{"compound": "Ca2InIO6", "space_group": "R3", "method": "LC-ωPBE", "computed smallest direct gap [eV]": 8.022, "shear modulus (Hill average) [GPa]": 32.49, "Young's modulus (Hill average) [GPa]": 85.63, "elastic constant C11 [GPa]": 129.6, "elastic constant C12 [GPa]": 58.53, "elastic constant C13 [GPa]": 55.45}
{"compound": "SnCdPAs", "space_group": "I2_12_12_1, No. 24", "system": "-2% equibiaxial strain in (100)", "method": "r²SCAN+D3(BJ)-ATM", "computed smallest direct gap [eV]": 0.437}
{"compound": "Zn4PbTe2Se3", "space_group": "Cm, No. 8", "method": "HSEsol+SOC", "computed smallest direct gap [eV]": 1.946, "hole mass (harmonic mean over directions) [m_e]": 0.653}
{"compound": "Sr2TeI2", "space_group": "R-3m", "method": "DFT-LDA", "computed smallest direct gap [eV]": 3.067}
{"compound": "CdZn5O6 (cadmium zinc oxide)", "space_group": "P3m1, No. 156", "method": "r2SCAN meta-GGA", "computed smallest direct gap [eV]": 0.606}
{"compound": "LuNaAs2O6", "space_group": "R3, No. 146", "method": "r2SCAN meta-GGA", "computed smallest direct gap [eV]": 1.700}
{"compound": "Rb2KTlI4 (rubidium potassium thallium iodide)", "space_group": "P2/m, No. 10", "system": "+2.4% uniaxial deformation along [100]", "method": "DFT (PBEsol)", "computed smallest direct gap [eV]": 3.365}
{"compound": "rubidium azide", "space_group": "R-3m, No. 166", "system": "lattice parameters set to KN3 values", "method": "HSE06 hybrid DFT", "computed smallest direct gap [eV]": 5.783}
{"compound": "silver aluminium sulfide", "space_group": "P-4m2, No. 115", "system": "at 1 GPa", "method": "r²SCAN+D3(BJ)-ATM", "computed smallest direct gap [eV]": 2.178, "experiment": "AgAlS2 (I-42d) at ambient pressure: band gap = 3.13 eV (single crystal, room-temperature gap)"}
{"compound": "CsKSbH", "space_group": "P3m1", "method": "r2SCAN meta-GGA", "computed smallest direct gap [eV]": 1.535}
{"compound": "chalcopyrite zinc silicon nitride", "method": "GW (G0W0 from r²SCAN)", "computed smallest direct gap [eV]": 4.964}
{"compound": "InAl3P3Sb", "space_group": "R3m", "method": "DFT (PBEsol)", "computed smallest direct gap [eV]": 0.597}
{"compound": "Ra4S3O", "space_group": "C2/m, No. 12", "method": "HSE06 hybrid DFT", "computed smallest direct gap [eV]": 2.942}
{"compound": "FrKI2 (francium potassium iodide)", "space_group": "R-3m, No. 166", "method": "HSE06 hybrid DFT", "computed smallest direct gap [eV]": 4.556}
{"compound": "Ba2LaTaO6 (barium lanthanum tantalum oxide)", "space_group": "C2/m, No. 12", "method": "HSE06 hybrid DFT", "computed smallest direct gap [eV]": 5.207}
{"compound": "BaInGaTe4 (barium indium gallium telluride)", "space_group": "P-42m, No. 111", "method": "HSE06 hybrid DFT", "computed smallest direct gap [eV]": 1.428}
{"compound": "NaSnH (sodium tin hydride)", "space_group": "P2_1/m, No. 11", "method": "HSE12", "computed smallest direct gap [eV]": 0.473}
{"compound": "zinc orthovanadate", "space_group": "P-1, No. 2", "system": "at 15 GPa", "method": "DFT-LDA", "computed smallest direct gap [eV]": 1.957, "experiment": "Zn3V2O8 (Cmce) at ambient pressure: band gap = 2.96 eV (powder, UV-vis absorption edge with integrating sphere)"}
{"compound": "potassium niobium oxide", "space_group": "R-3, No. 148", "method": "HSE06 hybrid DFT", "computed smallest direct gap [eV]": 5.593}
{"compound": "Cu2SiO3", "space_group": "Cmc2_1, No. 36", "system": "-1.6% equibiaxial strain in (100)", "method": "PBEsol+D3", "computed smallest direct gap [eV]": 1.250}
{"compound": "ordered Ga0.75Al0.25As0.5Sb0.5", "space_group": "Pmm2, No. 25", "method": "HSE06 hybrid DFT", "computed smallest direct gap [eV]": 0.809, "hole mass (harmonic mean over directions) [m_e]": 0.126, "shear modulus (Hill average) [GPa]": 39.47, "Young's modulus (Hill average) [GPa]": 97.76, "Poisson's ratio (Hill average)": 0.238, "Vickers hardness (empirical estimate) [GPa]": 5.960}
{"compound": "ordered In0.5Al0.5GaSe3", "space_group": "Cm, No. 8", "method": "DFT-LDA", "computed smallest direct gap [eV]": 0.821}
{"compound": "LaNbS4", "space_group": "P2/c", "method": "TASK", "computed smallest direct gap [eV]": 1.676}
{"compound": "SrBa2SeO6", "space_group": "Fm-3m, No. 225", "method": "r²SCANh", "computed smallest direct gap [eV]": 4.248}
{"compound": "TlMgAlCl6 (thallium magnesium aluminum chloride)", "space_group": "P312, No. 149", "method": "r²SCAN+SOC", "computed smallest direct gap [eV]": 4.412}
{"compound": "ordered MoS0.5SeTe0.5", "space_group": "Pm, No. 6", "method": "r2SCAN meta-GGA", "computed smallest direct gap [eV]": 1.448}
{"compound": "LuScSe2BrCl", "space_group": "Pmm2", "method": "HSE06+D3", "computed smallest direct gap [eV]": 2.730}
{"compound": "WK2O2F4", "space_group": "C2/m, No. 12", "method": "DFT (PBEsol)", "computed smallest direct gap [eV]": 2.505}
{"compound": "ordered Cs0.5Na0.5MgSb0.25As0.75", "space_group": "I4mm, No. 107", "system": "-3.6% equibiaxial strain in (001)", "method": "HSE06 hybrid DFT", "computed smallest direct gap [eV]": 1.478}
{"compound": "TiSi4C5", "space_group": "P3m1, No. 156", "method": "N12-SX", "computed smallest direct gap [eV]": 2.304}
{"compound": "ordered Hg0.5Mg0.5S0.75Se0.25", "space_group": "Pmm2, No. 25", "system": "lattice parameters set to Cd2Mg2S3Se values", "method": "GW (G0W0 from r²SCAN)", "computed smallest direct gap [eV]": 1.961}
{"compound": "scheelite scandium vanadate", "system": "-2% equibiaxial strain in (110)", "method": "DD-RSH-CAM", "computed smallest direct gap [eV]": 4.750, "experiment": "unstrained ScVO4 (I41/amd): optical gap = 3.49 eV (77 K, lowest band of the luminescence excitation spectrum)"}